Calculated properties

Crystal	Space group	Case	Theory	Remark	Result	experiment
NbW4Mo(010)	Amm2	t_film = 9.5 Å	r2SCAN	doubtful: the cells may differ in a second way, such as a distortion that only some of them made, so their differences needn't come from the stated change	electronic density of states near the Fermi level (within about 0.2 eV) 0.792 states/eV per atom	-
CaYRhGa	Amm2	-	r2SCAN	-	E_f -0.66 eV per atom	-
Ca2RhIn3	P63/mmc	neutral Rh vacancy, 36-atom cell	r2SCAN+SOC	-	electronic density of states near the Fermi level (within about 0.4 eV) 0.481 states/eV per atom	-
Pd2AuSi4	R-3m	neutral missing Pd atom, 28-atom cell, chemical potentials of the pure elements	PBEsol	-	formation energy 1.84 eV	-
Nb6PtAl	Pm-3	-	PET-OMat-S (machine-learned potential)	-	E_f -0.31 eV per atom	-
Au4Cu4In(100)	I4/m	t_film = 12.1 Å	r2SCAN	doubtful	electronic density of states near the Fermi level (within about 0.2 eV) 0.376 states/eV per atom	-
ordered Cd0.25Zn0.75S(11-20)	R3m	t_film = 7.7 Å	PBEsol	-	computed band gap 2.25 eV	Cd0.25Zn0.75S (alloy, P63mc): band gap 3.2 eV (film, optical absorption)
ordered MoS1.5Se0.5	Pmc2_1	2D sheet, 3 layers thick	r2SCAN+D3(BJ)	doubtful	E_vac − E_VBM 5.89 eV	-
Ni2AuCu	I-4m2	neutral antisite Au on the Ni sublattice (site 1 of 2), cell size N_atoms = 32	N12	-	electronic density of states near the Fermi level (within about 0.4 eV) 1.368 states/eV per atom; spin polarisation near the Fermi level -11.94 %; M_tot per cell 1.873 μB; highest spin moment of any atom 0.142 μB	-
SrZnGa3	Fmm2	-	PBEsol	-	electronic density of states near the Fermi level (within about 0.4 eV) 0.322 states/eV per atom; polycrystalline shear modulus in the Voigt-Reuss-Hill approximation 32.77 GPa; polycrystalline Young's modulus (Hill) 82.55 GPa; ν (Hill average) 0.260; polycrystalline longitudinal sound velocity 4.100 km/s; polycrystalline shear wave velocity 2.337 km/s	-
Ti3Fe5RuSi3	Imm2	-	rev-vdW-DF2	-	E_f -0.75 eV per atom	-
SrCaAuSi3	Fmmm	substitutional As on the Si site (site 1 of 2), 1 out of 12	HSE06	-	electronic density of states near the Fermi level (within about 0.4 eV) 0.186 states/eV per atom	-
SrPt2Cd4	P4_2/mnm	neutral missing Sr atom, cell size N_atoms = 28	r2SCAN	-	average outward displacement of the defect's nearest neighbors -0.006 Å; largest host-atom relaxation distance 0.107 Å	-
UAg2Tl2Se4(010)	C2/m	t_film = 8.3 Å	PBEsol	-	E_vac − E_VBM 4.18 eV	-
NiAu3As8	R-3	substitutional Pd on the Au site, with 16.7% palladium	r2SCAN+rVV10	-	electronic density of states near the Fermi level (within about 0.4 eV) 0.385 states/eV per atom	-
Ba2SnO4	Ama2	-	HSE06	-	theoretical density 5.580 g cm⁻³; average nearest-neighbor distance 2.127 Å; cell length a 8.370 Å; length of lattice vector b 10.26 Å; cell parameter along the c axis 6.338 Å; mean bond length at the Sn site for 4-fold coordination 1.960 Å	Ba2SnO4 (I4/mmm): density 6.4 g/cm³ (nanostructure, experimental, nanocrystalline powder, hydrostatic in toluene)
SrPdGe3	I4mm	-	HSE03	-	electronic density of states near the Fermi level (within about 0.4 eV) 0.299 states/eV per atom	-
ordered CuAl0.5Ga0.5Br4	C2	-	r2SCAN	-	E_f -1.01 eV per atom	-
ordered NbCoSi0.5Ge0.5	P-4m2	-	r2SCAN	-	computed band gap 1.16 eV	-
USb2O6	C2/m	sheet, 1 layer	HSE06+D3(BJ)	-	electron affinity χ 3.20 eV	-
VMoO5	P4/n	substitutional In on the vanadium site, 1 out of 4	r2SCAN+rVV10	doubtful	cell parameter along the c axis 3.901 Å; relative variation of the volume per atom -0.086 %	-
Ru3Rh2CoAl6	Immm	(001) surface, 18.8 Å film	WC	doubtful: it includes the strain energy of another functional's geometry	surface energy per unit area 2.55 J/m2	-
ordered In0.6Ga0.4P0.4Sb0.6(11-20)	R3m	t_film = 6.5 Å	PET-OMAD-S+D3(BJ) (machine-learned potential)	-	surface energy per unit area 0.71 J/m2	-
V	Im-3m	Pb on a lattice site, 1 out of 54	r2SCAN	-	electronic density of states near the Fermi level (within about 0.4 eV) 1.445 states/eV per atom	-
CaLaGaSi	Amm2	substitutional Ge on the Si site, 1 out of 7	BEEF-vdW	doubtful: it includes the strain energy of another functional's geometry	substitution energy -0.28 eV	-
LaHf2Pd9	P4/mmm	neutral antisite La on the Pd sublattice (site 3 of 4), cell size N_atoms = 24	PBEsol	-	electronic density of states near the Fermi level (within about 0.4 eV) 0.397 states/eV per atom	-
CuGePSe	R3m	substitutional Sb on the Se site, 1 out of 13	PBEsol	-	electronic density of states near the Fermi level (within about 0.4 eV) 0.240 states/eV per atom	-
Ca3WO6	R-3	substitutional Ta on the W site (site 1 of 2), 1 out of 4	r2SCAN	doubtful	substitution energy 0.17 eV	-
MgLa3Al2	P-3m1	neutral missing La atom (next to 4 Al and 4 Mg), cell size N_atoms = 48	MGGAC	-	electronic density of states near the Fermi level (within about 0.4 eV) 0.625 states/eV per atom	-
Sr2Au2Sb	P4/mbm	-	SOGGA	-	electronic density of states near the Fermi level (within about 0.4 eV) 0.421 states/eV per atom	-
Ba2SrAl2As4	P-1	neutral missing Ba atom, cell size N_atoms = 36	PBEsol	-	computed maximum gap around the Fermi energy 0.203 eV; computed energy gap between occupied and unoccupied states 0.000 eV	-
Ti2Cr2C3	C2/m	-	PBEsol	-	volume per atom 10.2 Å^3/atom	-